Calculated properties

crystal; space group; method; remark; result; measured
FeCo3Ge; Cmcm; r2SCAN+rVV10; -; "largest atomic magnetic moment 3.00 μB; net magnetization 1.54 T; Fermi-level spin polarization magnitude 37 %; energy of the lowest non-ferromagnetic order relative to the ferromagnetic state 112 meV per magnetic atom"; -
AlTa₄Te₈; F4̄3m, No. 216; r2SCAN; the magnetic order is undecided; "largest atomic magnetic moment 0.11 μB; net magnetization 0.02 T; Fermi-level spin polarization magnitude 43 %; energy of the lowest non-ferromagnetic order relative to the ferromagnetic state 2 meV per magnetic atom"; -
MnAl₁₂; Im3̄, No. 204; r2SCAN; -; "largest atomic magnetic moment 2.10 μB; net magnetization 0.00 T; Fermi-level spin polarization magnitude 0.00 %"; -
FeCuSb; P4/nmm; r2SCAN; -; "largest atomic magnetic moment 2.82 μB; net magnetization 0.64 T; Fermi-level spin polarization magnitude 22 %; energy of the lowest non-ferromagnetic order relative to the ferromagnetic state 17 meV per magnetic atom"; ordered moment 1.5 μB (for Fe, neutron powder diffraction), saturation moment per atom 0.5667 μB (polycrystal, 2 K, SQUID magnetometry)
TaIr₂; Cmcm, No. 63; r2SCAN; the magnetic order is undecided; "largest atomic magnetic moment 0.15 μB; net magnetization 0.05 T; Fermi-level spin polarization magnitude 31 %; energy of the lowest non-ferromagnetic order relative to the ferromagnetic state 1.2 meV per magnetic atom"; -
Zr₄Fe₄Si₇; I4/mmm, No. 139; r2SCAN; -; "largest atomic magnetic moment 1.73 μB; net magnetization 0.00 T; Fermi-level spin polarization magnitude 0.00 %; energy of the lowest non-ferromagnetic order relative to the ferromagnetic state -44 meV per magnetic atom"; -
MnFeAl₄; P4/mmm, No. 123; r2SCAN+rVV10; -; "largest atomic magnetic moment 2.87 μB; net magnetization 0.00 T; Fermi-level spin polarization magnitude 0.00 %; energy of the lowest non-ferromagnetic order relative to the ferromagnetic state -12 meV per magnetic atom"; -
Mg₄CoNi₂C₅; P1̄, No. 2; r2SCAN+rVV10; -; "largest atomic magnetic moment 1.38 μB; net magnetization 0.00 T; energy of the lowest non-ferromagnetic order relative to the ferromagnetic state -141 meV per magnetic atom"; -
CrThN2; Pmmn; r2SCAN; -; "largest atomic magnetic moment 2.44 μB; net magnetization 0.00 T; Fermi-level spin polarization magnitude 0.00 %; energy of the lowest non-ferromagnetic order relative to the ferromagnetic state -370 meV per magnetic atom"; -
perovskite holmium chromite; -; r2SCAN; 4f moments left out; "largest atomic magnetic moment 2.33 μB; net magnetization 0.00 T; energy of the lowest non-ferromagnetic order relative to the ferromagnetic state -32 meV per magnetic atom"; ordered moment 7.75 μB (for Ho, canted structure, neutron diffraction)
double perovskite Ca₂MnReO₆; P2₁/c, No. 14; r2SCAN+U; the magnetic order is undecided; "largest atomic magnetic moment 4.10 μB; net magnetization 0.39 T; Fermi-level spin polarization magnitude 100 %; energy of the lowest non-ferromagnetic order relative to the ferromagnetic state -48 meV per magnetic atom"; ordered moment 4.35 μB (for Mn, at 2 K, by neutron diffraction, on a powder)
ZrTi₃Al₄; P4/mmm, No. 123; r2SCAN; the magnetic order is undecided; "largest atomic magnetic moment 0.31 μB; net magnetization 0.00 T; Fermi-level spin polarization magnitude 0.00 %; energy of the lowest non-ferromagnetic order relative to the ferromagnetic state -1 meV per magnetic atom"; -
silver chromium diselenide; R3m, No. 160; r2SCAN; -; "largest atomic magnetic moment 2.93 μB; net magnetization 0.00 T; energy of the lowest non-ferromagnetic order relative to the ferromagnetic state -2 meV per magnetic atom"; ordered moment 2.7 μB (for Cr, neutron diffraction), saturation moment per atom 0.7 μB (hexagonal delafossite-type, polar R3m, single crystal, in a saturating field, pulsed-field magnetization)
Nd₂CoS; Cmcm, No. 63; r2SCAN; 4f moments left out; "largest atomic magnetic moment 1.61 μB; net magnetization 0.00 T; Fermi-level spin polarization magnitude 0.00 %; energy of the lowest non-ferromagnetic order relative to the ferromagnetic state -56 meV per magnetic atom"; -
NiIrO₄; Cmmm, No. 65; r2SCAN+U; -; "largest atomic magnetic moment 1.60 μB; net magnetization 0.00 T; Fermi-level spin polarization magnitude 0.00 %; energy of the lowest non-ferromagnetic order relative to the ferromagnetic state -11 meV per magnetic atom"; -
potassium chromite; P6₃/mmc, No. 194; r2SCAN+U; -; "largest atomic magnetic moment 2.47 μB; net magnetization 0.00 T; energy of the lowest non-ferromagnetic order relative to the ferromagnetic state -3 meV per magnetic atom"; -
BaFeF₄; Cmc2₁, No. 36; r2SCAN; -; "largest atomic magnetic moment 3.36 μB; net magnetization 0.00 T; energy of the lowest non-ferromagnetic order relative to the ferromagnetic state -31 meV per magnetic atom"; ordered moment 4.2 μB (for Fe)
Mg₃MnSe₄; P4̄3m, No. 215; r2SCAN+rVV10; -; "largest atomic magnetic moment 4.32 μB; net magnetization 0.00 T; energy of the lowest non-ferromagnetic order relative to the ferromagnetic state -4 meV per magnetic atom"; -
Cu₄Mg₂V₆O₂₁; P1, No. 1; r2SCAN+U; the magnetic order is undecided; "largest atomic magnetic moment 0.73 μB; net magnetization 0.05 T; energy of the lowest non-ferromagnetic order relative to the ferromagnetic state -4 meV per magnetic atom"; -
VW₂MnB₄; Pmm2, No. 25; r2SCAN; -; "largest atomic magnetic moment 2.57 μB; net magnetization 0.41 T; Fermi-level spin polarization magnitude 8 %; energy of the lowest non-ferromagnetic order relative to the ferromagnetic state 6 meV per magnetic atom"; -
MnRhZn₆; P4/mmm, No. 123; r2SCAN; -; "largest atomic magnetic moment 3.56 μB; net magnetization 0.00 T; Fermi-level spin polarization magnitude 0.00 %; energy of the lowest non-ferromagnetic order relative to the ferromagnetic state -29 meV per magnetic atom"; -
Rb₂Mn₃O₄; Ibam, No. 72; r2SCAN; -; "largest atomic magnetic moment 3.81 μB; net magnetization 0.00 T; energy of the lowest non-ferromagnetic order relative to the ferromagnetic state -272 meV per magnetic atom"; -
KNaMnO2; C2/c; r2SCAN+U; -; "largest atomic magnetic moment 3.92 μB; net magnetization 0.00 T; energy of the lowest non-ferromagnetic order relative to the ferromagnetic state -160 meV per magnetic atom"; -
VTcAl; P3̄m1, No. 164; r2SCAN; -; "largest atomic magnetic moment 1.43 μB; net magnetization 0.00 T; Fermi-level spin polarization magnitude 0.00 %; energy of the lowest non-ferromagnetic order relative to the ferromagnetic state -31 meV per magnetic atom"; -